Compound, Space group, System, observed, Functional, Result
Mg2CdZnO4 (magnesium cadmium zinc oxide), "P-4m2, no. 115", P = 6 GPa, -, GW (G₀W₀@r2SCAN), theoretical bandgap 3.4 eV
Ca-Au-Ag-Zn compound CaAu2AgZn2, "P-3m1, no. 164", ε_biax = -1% in the (0001) plane, -, DFT-HSE06, mean atomic volume 19 Å^3/atom
WSSe, "P-3m1, no. 164", ε_biax = -0.8% in the (0001) plane, "WSSe (alloy, P63/mmc): optical gap 1.77 eV (1 layer, micro-photoluminescence peak)", rev-vdW-DF2, theoretical lowest direct band-gap energy E_dir 1.776 eV
SnGeO4, "Cmmm, no. 65", ε_biax = +1.5% in the (001) plane, -, AM05, mean atomic volume 11 Å^3/atom
InGa3PAs3, R3m, "+3% uniaxial strain along [1-100], other dimensions held", -, DFT-r2SCAN, "E(ε) − E(0) 8.299 meV atom⁻¹; uniaxial stress (+ tensile, − compressive) 3.675 GPa"
InGaAlSbP4, "Pm, no. 6", -, -, DFT (LDA), formation energy -0.1 eV atom⁻¹
Ba-Au-Zn compound BaAuZn2, "R-3m, no. 166", -, -, MACE-MPA-0 (machine-learned potential), formation energy -0.4 eV atom⁻¹
AgIn2AsS2, "I-4m2, no. 119", -, -, DFT-HSE06, a 4.171 Å; unit cell dimension c 17.97 Å; mass density 5.062 g/cm^3; mean nearest-neighbour (NN) spacing 2.542 Å; shortest S–X distance (X in the first shell) 2.517 Å; longest S–X distance (X = first-shell neighbor) 2.582 Å